Computed values

We ran r2SCAN meta-GGA on zinc blende magnesium selenide and found that its calculated band gap is 3.33 eV. Measurements on it find a band gap of 4.05 eV (zinc blende, 300 K). When NaCu₄TeSe₃ in P-6m2, hexagonal is calculated with r2SCAN meta-GGA, the calculated band gap is 0.00 eV. We ran HSE06 hybrid DFT on NaCaYF₆ in P-6, hexagonal and found that its calculated band gap is 9.88 eV. When Heusler YPd₂Sb is calculated with r2SCAN meta-GGA, the calculated band gap is 0.00 eV. We ran r2SCANh on MgGeN₂ (magnesium germanium nitride) in I-42d, tetragonal and found that its calculated band gap is 3.97 eV. Experimentally, MgGeN2 (Pna21) has a band gap of 4.28 eV (film, optical transmittance). We ran HSE06 hybrid DFT on Li3SbO4 in P2/c and found that its calculated band gap is 5.15 eV. We ran r2SCAN meta-GGA on AgBaSeF in P4/nmm, tetragonal and found that its calculated band gap is 1.75 eV. When Tl₂HgTe₂ in P2₁/c, monoclinic is calculated with r2SCAN+rVV10, the calculated band gap is 0.49 eV. We ran HSE06 hybrid DFT on K₃Bi₂Br₉ in P321, trigonal and found that its calculated band gap is 3.48 eV. When PbBi₂S₄ in R-3m, rhombohedral is calculated with r2SCAN meta-GGA, the calculated band gap is 1.27 eV. We ran r2SCAN+rVV10 on SrMgF₄ (strontium magnesium fluoride) in Cmc2₁, orthorhombic and found that its calculated band gap is 7.73 eV. When Tl₃CdSbO₅ in P-1, triclinic is calculated with HSE06 hybrid DFT, the calculated band gap is 2.44 eV. We ran HSE06 hybrid DFT on AgBr (silver(I) bromide) in P-3m1, trigonal and found that its calculated band gap is 0.92 eV. Experiment gives AgBr (Fm-3m) a band gap of 2.7 eV (indirect). We ran HSE06+D3 on NbSe₂Br₂ in P-1, triclinic and found that its calculated band gap is 1.76 eV. When NbVP₂S₆ in C2, monoclinic is calculated with r2SCAN meta-GGA, the calculated band gap is 0.98 eV. We ran DD-r2SCANH with spin-orbit coupling on Li₅AuO₄ in Fddd, orthorhombic and found that its calculated band gap is 5.29 eV.